Simulation summary

Compound; Space group; System; Functional; Remark; Result; expt.
K2Sn2AsSb; No. 156; (11-20) slab, 6.5-Å-thick slab; GGA-PBE; -; surface energy 0.30 J/m2; -
In3GaO6; No. 146; neutral fluorine at an interstitial site, supercell of 40 atoms; RPBE; -; "total spin magnetic moment of the cell 1 μB; max. atomic spin moment m_s 0.111 μB"; -
C15 ZrV2; -; substitutional titanium on the zirconium site, Ti doping level: 12.5%; GGA-PBEsol; doubtful; N(E) within ~0.4 eV of E_F 1.683 states/eV per atom; -
Fe2Ni3; No. 12; -; r²SCAN; doubtful: it includes the strain energy of another functional's geometry; formation energy from the elements -0.02 eV/atom; -
YSc3InN5; Cm; -; LDA; -; "unit-cell edge length a 10.60 angstrom; b-axis lattice constant 3.230 angstrom; unit cell dimension c 7.900 angstrom; D_calc 5.736 g/cm³; mean nearest-neighbour distance 2.210 angstrom; average distance d_avg from In to the 6 nearest atoms 2.323 angstrom"; -
SnPtSe4; No. 12; ultrathin sheet, 1L; rSCAN; -; EA 4.80 eV; -
Cu2InGaO4; No. 164; substitutional lead on the indium site, sublattice concentration 1/4; GGA-PBE; doubtful; "total spin magnetic moment of the cell 0.065 μB; max. atomic spin moment m_s 0.023 μB"; -
HfTi4N5; R-3m; W substituting for Hf, 1 in 4; r²SCAN; -; N(E) within ~0.4 eV of E_F 0.389 states/eV per atom; -
NaLiTaNbO6; No. 146; -; GGA-PBE; -; "D_calc 5.678 g/cm³; mean nearest-neighbour distance 1.980 angstrom; unit-cell edge length a 5.389 angstrom; unit cell dimension c 13.94 angstrom; average distance d_avg from Li to the 6 nearest atoms 2.239 angstrom; average distance d_avg from Na to the 6 nearest atoms 2.432 angstrom"; -
InGaNAs; No. 25; -; GGA-PBEsol; -; volume per atom 18.5 A^3/atom; -
NaSr2O6Cl; No. 225; -; GGA-PBEsol; -; formation energy from the elements -1.42 eV/atom; -
MgHg2Te3; I-4m2; (100) surface, 4.6 Å film; HSE06@PBE; -; valence band maximum below the vacuum level 5.70 eV; -
CuSnO2; P4mm; sheet, 3 layers; PBE+D3(BJ); -; N(E) within ~0.2 eV of E_F 0.339 states/eV per atom; -
gamma-MoC; P-6m2; -; GGA-PBEsol; -; "unit-cell edge length a 2.892 angstrom; unit cell dimension c 2.807 angstrom"; a = 2.901, c = 2.786 Å (hexagonal, diffraction database reference)
Ti2NbWCo8; No. 25; neutral titanium vacancy defect (next to 12 Co, 2 Nb and 2 Ti), 24-atom supercell, referenced to the pure elements; GGA-PBEsol; -; defect formation energy 3.23 eV; -
6H-SiC; -; substitutional aluminum on the silicon site (site 1 of 3), sublattice concentration 1/24; GGA-PBE; -; substitutional energy 1.64 eV; -
Bi3SbO4Br4; No. 107; -; SevenNet-l3i5+D3(BJ) (machine-learned potential); -; volume per atom 20.4 A^3/atom; -
Hf2ZrS2Se4; -; substitutional niobium on the hafnium site (next to 1 S and 5 Se) in a sheet, sublattice concentration 1/6; PW91; doubtful; "total spin magnetic moment of the cell 1 μB; max. atomic spin moment m_s 0.429 μB"; -
AlCu2GaO4; No. 164; neutral gallium vacancy defect, 32-atom supercell, referenced to the pure elements; GGA-PBEsol; -; defect formation energy 6.77 eV; -
InAlPSb; No. 156; neutral antimony-on-aluminum antisite, 36-atom supercell, referenced to the pure elements; PET-OMat-S (machine-learned potential); -; defect formation energy 1.75 eV; -
Ni2B; No. 140; substitutional platinum on the nickel site, sublattice concentration 1/16; r²SCAN; -; "unit-cell edge length a 4.973 angstrom; unit cell dimension c 4.268 angstrom; avg. dopant–NN distance (15 neighbors) 2.520 angstrom; volumetric strain based on volume per atom 3.106 %"; -
rock-salt TiN; Fm-3m; -; r²SCAN; -; N(E) within ~0.4 eV of E_F 0.398 states/eV per atom; -
Fe2B; No. 140; neutral iron vacancy defect, 24-atom host supercell, Fe-rich regime; MACE-MPA-0 (machine-learned potential); -; defect formation energy 1.98 eV; -
SrI2; Pnma; (100) surface, 12.6 Å film; GGA-PBE; -; surface energy 0.07 J/m2; -